Simulation summary

crystal & symmetry & system & experiment & functional & remark & result \\
\hline
triclinic C9H8ClNO3 & P-1 & at 3 GPa & C9H8ClNO3 (P-1) at ambient pressure: volume = 10.76 Å³/atom (120 K, diffraction) & r2SCAN+D3(BJ) & - & mean atomic volume 9 Å^3/atom \\
monoclinic SnGe6S2Se5 & C2/m & - & - & r²SCAN & - & density of electronic states g(E) within roughly 0.4 eV on either side of the Fermi level 0.050 states/eV per atom \\
rhombohedral Al7N5As2 & R3m & - & - & mTASK & - & density of electronic states g(E) within roughly 0.4 eV on either side of the Fermi level 0.163 states/eV per atom \\
tetragonal CuGa2Te4 & I-42m & started as I-42m & - & PET-OMAD-S (machine-learned potential) & - & K_0 35 GPa \\
CO2 & Pbcn & at 8 GPa & CO2 (Pa-3) at ambient pressure: volume = 14.82 Å³/atom (150 K, diffraction) & r2SCAN+D4 & - & mean atomic volume 10 Å^3/atom \\
AsOF & Cc & - & - & PET-OMat-S+D3(BJ) (machine-learned potential) & - & mean atomic volume 17 Å^3/atom \\
rhombohedral Zr7C3N4 & R-3m & -0.5% uniaxial strain along [11-20] & - & PET-MAD-S 1.6 (machine-learned potential) & - & mean atomic volume 13 Å^3/atom \\
Ga2PSb & Pmc21 & on the lattice of Al2PSb & - & r²SCAN & - & theoretical min. direct gap 0.452 eV \\
hexagonal CoNi3 & P-6m2 & +1% biaxial strain in the (0001) plane & - & r²SCAN & - & theoretical E_g 0.0 eV \\
monoclinic Sr2GeO2Te2 & C2/m & - & - & r²SCAN & doubtful & effective mass of electrons 1.39 m_0 \\
rhombohedral CrFe5Pd & R3m & - & - & r²SCAN & doubtful & heat of formation 0.2 eV/atom \\
rhombohedral ordered Cd0.25Hg0.75Se & R3m & - & - & r²SCAN & - & theoretical density 7.249 g cm⁻³; nearest-neighbor distance averaged over all atoms 2.673 Å; a-axis length 4.373 Å; unit-cell parameter c 42.75 Å; mean distance between the selenium site and the 4 closest atoms 2.676 Å \\
tetragonal Fe2B & I4/mcm & at 3 GPa & Fe2B (I4/mcm) at ambient pressure: saturation moment per atom = 1.27 μB (0 K, absolute saturation) & MVS & - & net spin moment 1.5 μB/atom \\
rhombohedral Hf4SiC5 & R3m & - & - & optB88-vdW & - & density of electronic states g(E) within roughly 0.2 eV on either side of the Fermi level 0.505 states/eV per atom \\
orthorhombic CoNiCu3 & Imm2 & at 5 GPa & - & PBEsol+DMFT & - & highest long-lived on-site d-electron moment in the paramagnetic (PM) phase 1.097 μ_B; maximum short-time (τ = 0) d-shell moment 1.627 μ_B; ratio of the quasiparticle effective mass to the band mass 2.828 \\
monoclinic BeCd2Te2Se & Cm & - & - & GGA-PBEsol & - & theoretical density 5.612 g cm⁻³; nearest-neighbor distance averaged over all atoms 2.539 Å; a-axis length 22.59 Å; unit-cell parameter b 4.271 Å; unit-cell parameter c 7.367 Å; cell angle beta (conventional cell) 108.9 ° \\